Computed values

r2SCAN+rVV10 predicts that NaYSe₂ (space group R3̄m) has an atomic volume of 25 A^3/atom.
r2SCAN+U predicts that FeSc₂GaO₆ (space group P6̄m2) has an atomic volume of 11 A^3/atom.
r2SCAN+rVV10 predicts that HfCCl₈ (space group P1̄) has an atomic volume of 26 A^3/atom.
r2SCAN predicts that GdAgAl (space group P-62m) has an atomic volume of 22 A^3/atom.
r2SCAN gives CsLiF₂ (space group Cmcm) an atomic volume of 17 A^3/atom. Experiment gives CsLiF2 (C2/c) a volume of 17.88 Å³/atom (diffraction).
r2SCAN predicts that Ba₂YAsO₆ (space group Fm3̄m) has an atomic volume of 14 A^3/atom.
PBE predicts that CaPdPb (space group P6̄2m) has an atomic volume of 24 A^3/atom. When it is measured, the volume is 23.00 Å³/atom (diffraction).
r2SCAN predicts that GePH (space group P2₁3) has an atomic volume of 17 A^3/atom.